First-principles data

Ni3RhPt3 (R-3) by r²SCAN + spin-orbit coupling → magnetic anisotropy constant -3.98 MJ/m³, magnetic anisotropy energy -0.58 meV per magnetic atom, spin magnetisation 0.61 T
silver scandium titanium selenide Ag3Sc3TiSe8 (R-3m, no. 166) by r2SCAN → electron density of states mass 3.9 m_e, effective density of conduction states at 300 K 2e+20 per cm³, distance to the next conduction band 0.00 eV, hole mass 0.36 m_e, hole density of states mass 0.68 m_e, effective density of valence states at 300 K 1.4e+19 per cm³
Sr5Pd2In (I4/mcm) by r2SCAN → reflectance (450 nm) 52 %, reflectance (550 nm) 54 %, reflectance (633 nm) 55 %, reflectance (650 nm) 55 %
Ba-Pt-Zn-Sn compound Ba2Pt6ZnSn (C2/m, no. 12) by r2SCAN → mean interband ε2 from 800 to 2500 nm 26
magnesium cobalt iridium boride Mg2CoIr5B2 (P4/mbm, no. 127) by r2SCAN → states at the Fermi level per eV per atom of its element (Co 3d) 0.61, states at the Fermi level per eV per atom of its element (Ir 5d) 0.38, states at the Fermi level per eV per atom of its element (B 2p) 0.18
Ca-La-Au compound CaLaAu3 (Cmcm, no. 63) by r2SCAN → mean Bader basin volume (Ca) 14.3 Å³, mean Bader basin volume (La) 22.2 Å³, mean Bader basin volume (Au) 29.1 Å³
Nb-V-Fe compound Nb2VFe (P4/mmm, no. 123) by r2SCAN → quadrupole coupling size (V) 2.45 MHz, highest NQR line (V) 0.524 MHz, field gradient Vzz (Fe) 2.86 ×10²¹ V/m², field gradient's asymmetry (Fe) 0.00
CsAu(IO3)4 (C2, no. 5) by r2SCAN → volume 17.6 Å³/atom; vs expt.: volume 17.16 Å³/atom (293 K, diffraction)
TiSeS (R3m, no. 160) by r²SCAN+rVV10 → field gradient Vzz (S) -0.48 ×10²¹ V/m², field gradient's asymmetry (S) 0.00, quadrupole coupling size (S) 0.811 MHz, highest NQR line (S) 0.406 MHz
Y2ZnGe (P21/m) by r2SCAN → volume 23.3 Å³/atom
nickel gallium oxide Ni2GaO4 (Fd-3m, no. 227) by r²SCAN+U → mean Bader basin volume (Ni) 7.8 Å³, mean Bader basin volume (Ga) 8.9 Å³, mean Bader basin volume (O) 11.2 Å³
Ba2ScPd3Sb4 (P-4m2) by r²SCAN+rVV10 → mean Bader charge (Ba) 1.28 e, mean Bader charge (Sc) 1.51 e, mean Bader charge (Pd) -0.69 e, mean Bader charge (Sb) -0.50 e